compound & symmetry & system & theory & remark & result & measured \\
\hline
Ta & Im-3m & - & PBEsol & - & V/N 17.7 Å³/atom & volume = 18.06 Å³/atom (diffraction) \\
gold(I) iodide (AuI) & #138 & - & PBE+D3(BJ) & without LO-TO splitting & highest-frequency Γ mode without LO–TO splitting 199 1/cm & - \\
Cs$_{2}$Pb$_{2}$Cl$_{3}$Br$_{3}$ & #115 & +3% (001) biaxial strain, out-of-plane dimension fixed & PET-OMAD-S (machine-learned potential) & - & E(ε) − E(0) 11.17 meV/atom; ⟨σ$_{∥}$⟩ (tension positive) 1.454 GPa & - \\
Al$_{3}$P$_{2}$As & #156 & - & MACE-MPA-0+D3(BJ) (machine-learned potential) & without LO-TO splitting & highest-frequency Γ mode without LO–TO splitting 444 1/cm & - \\
LuScSi2O7 & C2 & -0.8% biaxial strain in the (010) plane & PBEsol & - & unit-cell parameter a 6.542 angstrom; lattice parameter b 8.693 angstrom; lattice constant c 4.665 angstrom; D$_{calc}$ 4.969 g cm⁻³; ⟨d$_{NN}$⟩ 1.723 angstrom; minimum first-shell coordination distance d$_{min}$ of Si 1.626 angstrom & - \\
Si & I-43m & at 1.5 GPa & PBE & - & electron band mass 0.70 m_e & Si (phase not stated) at ambient pressure: electron mass = 0.19 m_e (smallest effective mass) \\
Na$_{2}$MgSe$_{2}$ & #72 & - & mBJ & doubtful & harmonic average of the effective mass of holes over crystal directions 1.464 m_e & - \\
Sn$_{3}$SSe$_{2}$ & #164 & at 1.5 GPa & PBEsol & - & unit-cell parameter a 4.122 angstrom; lattice constant c 10.07 angstrom; D$_{calc}$ 6.121 g cm⁻³; ⟨d$_{NN}$⟩ 2.898 angstrom; minimum first-shell coordination distance d$_{min}$ of Se 2.939 angstrom; longest Se–neighbour distance in the first coordination sphere 2.942 angstrom & - \\
HfVPtTe$_{6}$ & #156 & - & LDA & - & total magnetic moment per atom 0.16 μB/atom & - \\
ordered Zn$_{0.75}$Cd$_{0.25}$F$_{2}$ & #221 & - & GW (G0W0@PBE) & - & calculated lowest direct band-gap energy E$_{dir}$ 5.692 eV & - \\
MnCoNi$_{2}$ & #216 & - & PBE & doubtful: it includes the strain energy of another functional's geometry & formation energy per atom 0.07 eV per atom & - \\
CaTiAsCl & #25 & - & PBEsol & - & D$_{calc}$ 3.633 g cm⁻³; ⟨d$_{NN}$⟩ 2.519 angstrom; unit-cell parameter a 4.373 angstrom; lattice parameter b 5.097 angstrom; lattice constant c 4.067 angstrom; mean distance d$_{avg}$ of the 4 nearest atoms from the Cl site 2.542 angstrom & - \\
ilmenite-type ZnSnO3 & R-3 & at 4.5 GPa & LDA & - & calculated energy band gap 1.54 eV & ZnSnO3 (R-3) at ambient pressure: optical gap = 3.7 eV (at an unstated temperature, by optical absorption) \\
BiSb$_{3}$Te$_{6}$ & #160 & - & r2SCAN+rVV10 & doubtful: it includes the strain energy of another functional's geometry & formation energy per atom -0.16 eV per atom & - \\
LuInGa$_{2}$O$_{6}$ & #164 & same cell size and shape as ScInGa$_{2}$O$_{6}$ & PBEsol & - & lowest ω$_{opt}$(Γ) (< 0 if imaginary) 78.00 1/cm; direction-averaged optical dielectric constant 4.266; n$_{∞}$ (orientational average) 2.066; extraordinary minus ordinary refractive index -0.007 & - \\
ZrSe2 & - & sheet & PBEsol & - & mean in-plane stiffness (2D Young's modulus) 64.27 N/m & - \\
rocksalt niobium carbide & #225 & - & PBEsol & - & compression modulus 322 GPa & bulk modulus = 311 GPa (NaCl type) \\
HfVTi$_{2}$O$_{8}$ & #35 & (100) in-plane biaxial strain of -1% & optB86b-vdW & - & highest spin magnetic moment among all atomic sites 0.878 μB & - \\
ordered Sn$_{0.75}$Si$_{0.25}$O$_{2}$ & #65 & +2% axial strain in the [001] direction & rigid-ion Morse (force field) & - & V/N 11.1 Å³/atom & - \\
β-Si3N4 & P63/m & +2% uniaxial strain along [1-100] & PBE & - & E(ε) − E(0) 4.124 meV/atom; uniaxial stress (+ tensile, − compressive) 6.410 GPa & - \\
P$_{2}$WO$_{8}$ & #58 & - & HSE06@PBE & - & calculated energy band gap 3.49 eV & - \\
SnGe & I-4m2 & at 4 GPa & r²SCAN & - & electronic density of states near the Fermi level (within about 0.2 eV) 0.380 states/eV per atom; Fermi-surface average of v$_{F}$ 13.35 10⁵ m/s & - \\
tetragonal perovskite PbVO$_{3}$ & - & FM ordering & HSE06 & - & highest spin magnetic moment among all atomic sites 0.995 μB & - \\
In$_{3}$Al$_{3}$AsSb$_{5}$ & #25 & (001) in-plane biaxial strain of +1% & MACE-MPA-0+D3(BJ) (machine-learned potential) & - & E(ε) − E(0) 1.048 meV/atom; ⟨σ$_{∥}$⟩ (tension positive) 0.545 GPa & - \\